DFT results

| Compound | Symmetry | Case | Theory | Incompressibility [GPa] | lab value |
|---|---|---|---|---|---|
| ScN | P63mc | on the lattice of InN | PET-OMat-S+D3(BJ) (machine-learned potential) | 97 | ScN (Fm-3m): bulk modulus = 221 GPa (powder, synchrotron XRD in a diamond anvil cell to 53.9 GPa) |
| Ga4Al2N5Sb | Pm, #6 | - | PET-MAD-S 1.6 (machine-learned potential) | 133 | - |